Simulation summary

r2SCAN meta-GGA run on triclinic Sc5AsS6 (space group P1) finished: G = 45 GPa, Young's modulus = 110 GPa
r2SCAN meta-GGA run on Ti2FeSi2 (space group C2/m) finished: G = 99 GPa, Young's modulus = 243 GPa
r2SCAN meta-GGA run on half-Heusler HfPdSn (space group F-43m) finished: G = 65 GPa, Young's modulus = 167 GPa
r2SCAN meta-GGA run on orthorhombic CuAl2 (space group Fddd) finished: G = 45 GPa, Young's modulus = 118 GPa; vs measured: CuAl2 (I4/mcm): shear modulus = 41.4 GPa (4.2 K, ultrasonic pulse-echo); CuAl2 (body-centred tetragonal, I4/mcm): Young's modulus = 105 GPa
r2SCAN meta-GGA run on In3TaTe4 (space group I-43m) finished: G = 6 GPa, Young's modulus = 17 GPa
r2SCAN meta-GGA run on monoclinic Cd2AlSbO6 (space group P21/c) finished: G = 99 GPa, Young's modulus = 255 GPa
r2SCAN meta-GGA run on monoclinic Pb4Zr3TiO12 (space group Pm) finished: G = 52 GPa, Young's modulus = 138 GPa
r2SCAN meta-GGA run on La2ZnTiO6 (space group P21/c) finished: G = 73 GPa, Young's modulus = 190 GPa